In2Pu [Cmmm], +1.5% (100) biaxial strain; HSEsol (remark: not the ground state); calculated bandgap energy: 0.00 eV
AlInS3 [R3c]; GW (G0W0 from PBE); calculated bandgap energy: 2.57 eV
ZrCdN2 [P3m1]; DD-RSH-CAM; calculated bandgap energy: 2.41 eV
huanzalaite (WMgO4), [010] axis strained uniaxially by -1.5%; SCAN; calculated bandgap energy: 3.75 eV; vs expt.: WMgO4 (P2/c): optical gap = 4.17 eV (at an unstated temperature, by ultraviolet–visible spectroscopy, on a sample made by solid-state reaction)
Al3Y2Si2 [C2/m], -1.2% (100) biaxial strain; LDA; calculated bandgap energy: 0.00 eV
ScAgTe2 [P3m1]; MS-PBEl; calculated bandgap energy: 0.79 eV
zinc blende SiGe, [001] axis strained uniaxially by -1%; PBE0; calculated bandgap energy: 1.61 eV; vs expt.: Si0.5Ge0.5 (alloy, amorphous): optical gap = 1.43 eV (film, hydrogenated a-Si,Ge:H, about 50 at.% Ge, magnetron sputtered, Tauc plot)
Mn2FeGa [P4/mmm]; LDA; calculated bandgap energy: 0.00 eV
W2ZrNbC4 [P2/m]; HISS; calculated bandgap energy: 0.00 eV
Rh3Li2NaS6 [R-3], [0001] axis strained uniaxially by +0.8%; LDA; calculated bandgap energy: 0.81 eV
SnP2O6F2 [P-3]; rev-vdW-DF2; calculated bandgap energy: 4.32 eV
C10H7N3 [P-1]; ωB97X; calculated bandgap energy: 8.17 eV
SnS2 [P21/c]; HSE06+D3; calculated bandgap energy: 3.05 eV; vs expt.: SnS2 (P-3m1): band gap = 2.28 eV (single crystal, 300 K, indirect, XPS and IPES)
LiYBaSe3 [P21/m]; B1WC; calculated bandgap energy: 2.28 eV
S [P-1]; rSCAN; calculated bandgap energy: 2.43 eV; vs expt.: S (native sulfur, Fddd): band gap = 2.6 eV (approximate)
PtMnLaGe2 [I-4m2]; PBEsol+DMFT; calculated bandgap energy: 0.00 eV
Tl2CdTiS4 [I-42m]; GGA-PBEsol; calculated bandgap energy: 1.30 eV
LaGaO [P4/nmm]; r²SCAN; calculated bandgap energy: 0.00 eV
PtCr8 [I4/mmm]; r2SCAN+rVV10; calculated bandgap energy: 0.00 eV
AlAg2BaSe4 [I-42m], in the unit cell of BaAg2InSe4; HSE06; calculated bandgap energy: 0.00 eV
TlSbTe2 [R-3m], at a pressure of 3 GPa; SCAN0 (remark: doubtful: the run may have ended in a false, metastable or unconverged electronic or spin state); calculated bandgap energy: 0.25 eV
Sb4AlP5 [I-4m2]; LDA; calculated bandgap energy: 0.00 eV
LaNa3As2 [P-3m1]; GGA-PBEsol; calculated bandgap energy: 1.04 eV
FeNaRb2Br6 [Immm], 120° spiral magnetic order; LDA+U; calculated bandgap energy: 1.31 eV